First-principles data

the gas-phase dissociation Ge(CH2SiMe3)Cl3⁺ → GeCl3 + CH2SiMe3⁺ (rearranged); ωB97M-V//ωB97X-D3(BJ) (remark: not checked against measurements); dissociation energy at 0 K: 0.21 eV
Be + Co system (two neutral atoms in free space), lowest-energy spin-unrestricted solution found; scalar-relativistic MP2 (remark: less sure, as one determinant describes the pair poorly; unlike r2SCAN's); net number of unpaired spins (1.4 Å apart): 3
amorphous InGaZnO4 of low density (5.24 g/cm³), O atom (bonded to 1 In, 1 Ga and 1 Zn; 3.90 Å from the defect) at interstitial H (charge -1; as a hydroxyl; nearest metals Zn at 2.4 Å, Ga at 2.6 Å, In at 2.6 Å, In at 2.7 Å and Ga at 2.9 Å); HSE06 on r²SCAN geometries (remark: such values missed their lab check; a learned potential made the glass; metals trap two of the electrons, and in HSE06 such forms are almost never as stable as charge +1); quadrupole coupling C_Q of ¹⁷O: 4.58 MHz
Ti₂ReB₂ [P4/mbm]; DFT-r2SCAN; lattice constant a: 5.926 Å; lattice constant c: 3.167 Å; vs observed: a = 5.898, c = 3.189 Å (diffraction)
ferroelectric orthorhombic HfO₂, Ta dopant on a Hf site (TaHf), total spin moment of 1 μB in the -2 charge state and 0 μB in the -3 charge state, with a metastable structure in the -3 charge state; DD-r²SCAN (remark: one charge is never the lowest (negative U); such values missed their lab check); emission width at 0 K (hole capture at charge -3): 0.39 eV
hydroxylated α-Al2O3(0001), with 15.3 bridging OH per nm², Hf atom (bonded to 4 Cl, and to 3 O of the surface) of intact adsorbed HfCl4, coverage 0.73 per nm²; PBEsol ΔSCF on r²SCAN+rVV10 geometries (remark: not checked against measurements; less sure for a transition metal in a compound); core-level Hf 4f7/2 binding-energy shift (relative to Hf bonded to 4 Cl in gaseous HfCl4): -2.97 eV
wurtzite Zn₀.₆₇Mg₀.₃₃O doped with Sc (4.17% of cation sites), charge-compensated by cation vacancies (2.08% of cation sites), unstressed single-domain crystal, disorder represented by a single Zn₂₉Mg₁₆Sc₂O₄₈ quasirandom cell; DFT-PBEsol (remark: not checked against measurements); elastic constant C11: 188 GPa; elastic constant C12: 113 GPa; elastic constant C13: 95 GPa; elastic constant C33: 149 GPa; elastic constant C44: 41 GPa
amorphous SiO2 with 4.1 OH per nm², surface O atom (bonded to Si, and to In of the adsorbate; 1.6 Å below the adsorbate-free surface's top heavy atom) beside the adsorbed product of the step O-H* + (O)2InMe* → (O)3In* + CH4 (earlier: InMe3 binds at O-H and loses Me as CH4, then the grafted group loses Me as CH4 to another O-H), coverage 0.69 per nm²; r²SCAN+rVV10 (remark: one small patch, and a learned potential made the glass; the surface is metastable, as it has a lower form; the product may have lower forms); bond length O-Si: 1.60 Å; bond length O-In (to the adsorbate): 2.01 Å
amorphous multicomponent oxide with In, Ga and Zn cations in a mole ratio of 4:2:3, O atom (bonded to 3 In and 1 Zn; 3.50 Å from the defect) at interstitial H (charge -1; as H on metal; nearest metals In at 1.8 Å, Zn at 2.3 Å, In at 2.8 Å, Zn at 3.0 Å and Zn at 3.1 Å); HSE06 on r²SCAN geometries (remark: such values missed their lab check; a learned potential made the glass; usually not the lowest form at this charge; the sign means little, as η is near 1); quadrupole coupling C_Q of ¹⁷O: -3.07 MHz
thermal Ir ALD on Ir(111) using Ir(EtCp)(CO)2 followed by O₂ and then CH₃OH, doses: 10 Pa for 2 s then 100 Pa for 10 s then 100 Pa for 10 s, with 5 s purges; a mean-field microkinetic model on rev-vdW-DF2 (worse than guessing on published processes) (remark: this model missed its lab check; the precursor already loosens a ligand as it lands; the model has no sink for the precursor's carbon, so any that stays limits growth; no sign that the precursor is stable; rests on which adsorbates are assumed to crowd each other; the precursor may go on decomposing, so the real window may end far lower; the film may be impure; near this end, the outcome rests on a by-product's vapour pressure, which is very unsure); highest temperature of the ALD window (scanned from 50 to 400 °C): 400 °C
nitrogen vacancy near the interface of silicon (001) with Si₃N₄, 3.7 Å into a-Si₃N₄ from interface 1, 3 Si neighbors, EF = E_VBM(Si), N₂ molecule reference; HISS (remark: one site in one model; not checked against measurements); formation energy (charge +1): 4.31 eV; formation energy (charge 0): 5.10 eV; formation energy (charge -1): 6.09 eV
Hf-doped 180° (100) domain wall (Hf on the Zr site) in the polar orthorhombic Pca2_1 phase of ZrO₂, tetragonal motif maintained across the boundary, polar layers not offset, defect with charge 0 at (0, 0, 0) in the paraelectric parent cell, 51 Å² of boundary per defect; LDA on r²SCAN+rVV10 geometries (remark: not checked against measurements; the fixed cell favours places midway through a step); binding energy to the wall (positive if they attract): 0.000 eV
bixbyite In2O3 [Ia-3], F on O's site next to Zn on In's site, charge 0, on the In site with 6 O at 2.13 to 2.23 Å, atom: Zn with 5 O at 2.04 to 2.23 Å and 1 F at 2.61 Å, part of the defect; r²SCAN ΔSCF (remark: such values missed their lab check, which had only other elements); core-level Zn 2p binding-energy shift (relative to Zn on In's site at charge -1): 0.58 eV; initial-state part of the Zn 2p shift (relative to Zn on In's site at charge -1): 0.65 eV; final-state (screening) part of the Zn 2p shift (relative to Zn on In's site at charge -1): -0.07 eV
otherwise clean Si(001)-2×1, with one Sn atom as the first atom's partner in its dimer, reaction H* + H* → H2(g) (recombinative desorption) at neighbouring atoms of two dimers in one row (Si-H and Si-H), 2.36 nm² cell; transition-state theory on HSE06-D3(BJ)//r²SCAN+rVV10 (remark: r2SCAN+rVV10 missed its lab check on barriers); log10 of the rate constant of crossing the barrier in s⁻¹ (400 °C): -1.2; log10 of the rate constant of crossing the barrier in s⁻¹ (600 °C): 2.1; log10 of the rate constant of crossing the barrier in s⁻¹ (800 °C): 4.2; log10 of the rate constant of crossing the barrier in s⁻¹ (1000 °C): 5.7
wet chemical oxidation of the Si-Si bond of Si(OH)₃-SiH₃ (Si cluster model) with aqueous Br₂, 3 extra explicit waters, c(etchant) = 1 mol/L, oxidation in one step; r²SCAN-D4/SMD//B3LYP-D4 (remark: this method missed its lab check; the change with temperature is unreliable); log10 of the Eyring rate per bond in s⁻¹ (80 °C, 1 mol/L of etchant): 5.6
the aqueous reaction HCl + Ge(OH)3(OGeF(OH)2) → GeFCl(OH)2 + Ge(OH)4, undissociated molecules at 1 mol/L in pure water, no explicit solvent; LC-ωPBE-D3(BJ)/SMD//B3LYP-D4 (remark: checked against only a few measurements); Gibbs energy of reaction at 25 °C: -27.5 kJ/mol